DFT results

SrH2O2 (Pnma) / HSE / calculated widest gap near the Fermi level: 5.841 eV / calculated gap between filled and empty levels: 5.841 eV
Sr4Sn2Bi5(100) (P2/m), 16.0 Å thick film / r2SCAN+SOC (remark: doubtful) / density of states within about 0.2 eV of the Fermi level: 0.607 states/eV per atom
CaMoO4 (C2/m) / DD-r2SCANH / calculated widest gap near the Fermi level: 7.342 eV / calculated gap between filled and empty levels: 7.342 eV; vs experiment: CaMoO4 (tetragonal scheelite, I41/a): band gap 3.79 eV (powder, UV-vis diffuse reflectance)
Y2ScAlN4 (C2/m) / HSE / calculated widest gap near the Fermi level: 1.281 eV / calculated gap between filled and empty levels: 1.281 eV
AgS2 (Fmmm), sheet, 3 layers / HSE06+D3(BJ) / work function: 5.57 eV
InGa5Al2Sb8 (P1), neutral Ga interstitial, 32-atom cell, from the pure elements / SOGGA (remark: doubtful: it includes the strain energy of another functional's geometry) / formation energy: 0.90 eV
HgZn5Te6 (R3), neutral zinc antisite on the tellurium site (site 2 of 4), 24-atom host supercell / PBEsol+U (remark: doubtful: the moment doesn't fit the electron count, so bands are partly filled on this k-mesh) / calculated widest gap near the Fermi level: 0.405 eV / calculated gap between filled and empty levels: 0.000 eV
PdPtGe(100) (P4/nmm), 7.7 Å thick film / r2SCAN+SOC / density of states within about 0.2 eV of the Fermi level: 0.396 states/eV per atom
NbSe2 (P63/mmc), substitutional manganese impurity at the niobium site (site 2 of 2), 1 of 12 replaced / r2SCAN+rVV10 (remark: doubtful: it includes the strain energy of another functional's geometry) / substitution energy: 1.57 eV
elpasolite Rb2NaInF6, substitutional lithium impurity at the sodium site, 1 of 4 replaced / r²SCAN / lattice constant a: 8.598 Å / mean distance from the doped site to its 6 nearest neighbours: 2.187 Å / change in volume per atom: -2.103 %
Zr4CuC2N (R-3m), neutral copper vacancy, 32-atom host supercell / r²SCAN / density of states within about 0.4 eV of the Fermi level: 0.491 states/eV per atom
Lu8O8H7F (R3m) / HSE / volume: 11.9 Å³ per atom
MgNbCo2 (P4/mmm) / SevenNet-l3i5 (machine-learned potential) / volume: 14.5 Å³ per atom
Mo3Ir (Pm-3n), Sc substituting for Ir, 1 in 8 / GAM (remark: doubtful: it includes the strain energy of another functional's geometry) / substitution energy: 1.21 eV
MoMnFeGa(110) (F-43m), 6.1 Å thick film / r²SCAN (remark: doubtful) / work function: 4.52 eV
Y3Cu8Ga (Cm), substitutional scandium impurity at the yttrium site (next to 12 Cu, 1 Ga and 3 Y), 1 of 9 replaced / GGA-PBEsol / density of states within about 0.4 eV of the Fermi level: 0.555 states/eV per atom
Mg4Pt2InAl(11-20) (P-6m2), 6.7 Å thick film / HSEsol / density of states within about 0.2 eV of the Fermi level: 0.427 states/eV per atom
NiAs-type MgTe (P63/mmc), Ge substituting for Te, 1 in 24 / GGA-PBEsol / net spin moment of the cell: 2 μB / largest spin moment on one atom: 0.634 μB
Hg2Zn4SeTe5 (P3m1), neutral tellurium vacancy (site 1 of 5), 36-atom host supercell / r2SCAN+D3(BJ) / calculated widest gap near the Fermi level: 0.775 eV / calculated gap between filled and empty levels: 0.775 eV
BaNiSi (Cmce) / MACE-MPA-0 (machine-learned potential) / shear modulus (Hill average): 24.85 GPa / Young's modulus (Hill average): 65.25 GPa / Poisson's ratio (Hill average): 0.313 / longitudinal speed of sound in a polycrystal: 4.255 km/s / transverse speed of sound in a polycrystal: 2.219 km/s / elastic Debye temperature: 254.2 K
Nb6CN2 (P312), substitutional fluorine impurity at the nitrogen site (site 2 of 2), 1 of 6 replaced / r²SCAN / substitution energy: 1.62 eV
MgHg3S3Se (R3m) / GGA-PBEsol / bulk modulus: 56 GPa
ordered InP0.5As0.5(100) (Pca21), 3.6 Å thick film / HSEsol / ionization energy: 5.87 eV
SrIrBN(100) (P4/nmm), 9.4 Å thick film / optB88-vdW (remark: doubtful: it includes the strain energy of another functional's geometry) / surface energy: 1.83 J/m²